First-principles data

| Crystal | Space group | Theory | Result | experiment |
|---|---|---|---|---|
| NaSb | P21/c, no. 14 | r2SCAN+D4 | lattice constant a 6.746 Å; lattice constant b 6.312 Å; lattice constant c 12.401 Å; cell angle β 117.06 degrees | a = 6.8, b = 6.34, c = 12.48 Å (experimental cell quoted from Crystal Structures 1, on the paper's own axes) |
| BaSrTi2O6 | Fm-3m | HSE06+D3 | lattice constant a 7.806 Å | - |
| Ce6Si4S17 | P-1 | RPBE | lattice constant a 9.161 Å; lattice constant b 10.233 Å; lattice constant c 14.645 Å; cell angle α 82.21 degrees; cell angle β 86.28 degrees; cell angle γ 88.96 degrees | - |
| tetragonal Pt2Si | - | LDA | lattice constant a 3.907 Å; lattice constant c 5.900 Å | a = 3.93, c = 5.92 Å (ZrH2 type) |
| L12 ScRh3 | - | r2SCAN+D4 | lattice constant a 3.883 Å | a = 3.909 Å (diffraction) |
| Ba2ZnV2O8 | P21/c, no. 14 | PBEsol | lattice constant a 7.862 Å; lattice constant b 16.034 Å; lattice constant c 6.137 Å | - |
| CaSi2B2O8 | Pnma, no. 62 | revPBE+D3 | lattice constant a 8.011 Å; lattice constant b 7.782 Å; lattice constant c 8.808 Å | a = 8.047 Å (powder, 298 K, Guinier-Hagg XRD with Si standard, on the paper's own axes) |
| PbBiO2Cl | Cmcm | vdW-DF2 | lattice constant a 5.829 Å; lattice constant b 13.020 Å; lattice constant c 5.771 Å | a = 5.627, b = 12.425, c = 5.575 Å (diffraction, on the paper's own axes) |
| palmierite-type Ba3V2O8 | - | BLYP | lattice constant a 5.954 Å; lattice constant c 21.611 Å | a = 5.773, c = 21.339 Å (diffraction) |
| RbSn2Br5 | I4/mcm, no. 140 | B3LYP | lattice constant a 8.908 Å; lattice constant c 15.582 Å | a = 8.433, c = 14.735 Å (tetragonal, (NH4)Pb2Br5 type, 295 K, neutron powder diffraction) |
| CuAl2O4 | Fd-3m | PBEsol | lattice constant a 8.082 Å | a = 8.079 Å (X-ray diffraction) |
| half-Heusler HfPdSn | F-43m | rVV10 | lattice constant a 6.406 Å | a = 6.299 Å (diffraction) |
| ThOS | P4/nmm, no. 129 | r2SCAN+D4 | lattice constant a 3.968 Å; lattice constant c 6.749 Å | a = 3.963, c = 6.746 Å (PbFCl type) |
| corundum-type V2O3 | R-3c | revPBE | lattice constant a 4.939 Å; lattice constant c 14.341 Å | a = 4.952, c = 14.005 Å (corundum, 298 K) |
| CsCl-type CsI | Pm-3m, no. 221 | BEEF-vdW | lattice constant a 4.731 Å | a = 4.56 Å (CsCl type (B2), 298 K) |
| zircon-type ScPO4 | I41/amd, no. 141 | revPBE+D3 | lattice constant a 6.592 Å; lattice constant c 5.824 Å | a = 6.573, c = 5.792 Å (powder X-ray diffraction) |
| In4Se3 | Pnnm, no. 58 | SCAN | lattice constant a 12.434 Å; lattice constant b 15.645 Å; lattice constant c 4.096 Å | a = 15.29, b = 12.307, c = 4.081 Å (orthorhombic layered, powder XRD, on the paper's own axes) |
| ReSi | P213 | vdW-DF3-opt2 | lattice constant a 4.785 Å | a = 4.775 Å (FeSi type) |
| LiTi2O4 spinel | - | revPBE+D3 | lattice constant a 8.342 Å | a = 8.403 Å (normal spinel, powder x-ray diffraction) |
| c-Si | - | r2SCAN | lattice constant a 5.443 Å | a = 5.43 Å (face-centred cubic) |
| beta-LiAl | - | rVV10 | lattice constant a 6.344 Å | a = 6.37 Å (δ, cubic) |
| USi2 | I41/amd, no. 141 | PBEsol | lattice constant a 3.861 Å; lattice constant c 14.057 Å | a = 3.98 Å (X-ray diffraction) |
| cubic Laves phase LuFe2 | - | PBE | lattice constant a 7.141 Å | a = 7.222 Å (C15 Cu2Mg type) |
| LuPd3 | Pm-3m, no. 221 | rev-vdW-DF2 | lattice constant a 4.054 Å | a = 4.029 Å (diffraction) |
| KEuGeS4 | P21 | BLYP | lattice constant a 6.907 Å; lattice constant b 6.987 Å; lattice constant c 8.925 Å; cell angle β 106.06 degrees | - |
| zircon-type ErPO4 | - | PBE+D3 | lattice constant a 6.858 Å; lattice constant c 5.997 Å | a = 6.863, c = 6.007 Å (zircon) |
| Na2SiO3 | Cmc21, no. 36 | HSEsol | lattice constant a 10.465 Å; lattice constant b 6.041 Å; lattice constant c 4.772 Å | a = 10.43, b = 6.02, c = 4.81 Å (diffraction, on the paper's own axes) |
| otavite (CdCO3) | R-3c, no. 167 | LDA | lattice constant a 4.900 Å; lattice constant c 15.740 Å | a = 4.92, c = 16.295 Å (powder XRD) |
| CrC6O6 | Pnma, no. 62 | LDA | lattice constant a 11.081 Å; lattice constant b 10.586 Å; lattice constant c 5.997 Å | a = 11.474, b = 10.894, c = 6.189 Å (11 K, diffraction, on the paper's own axes) |
| Zn2SiO4 | R-3, no. 148 | vdW-DF3-opt2 | lattice constant a 14.008 Å; lattice constant c 9.338 Å | a = 13.96, c = 9.35 Å (S1_3 type) |
| double perovskite Ba2CoWO6 | - | r2SCAN+U | lattice constant a 8.125 Å | a = 8.108 Å (diffraction) |
| CoSb3 skutterudite | - | PBEsol | lattice constant a 8.984 Å | a = 9.034 Å (skutterudite, 298 K) |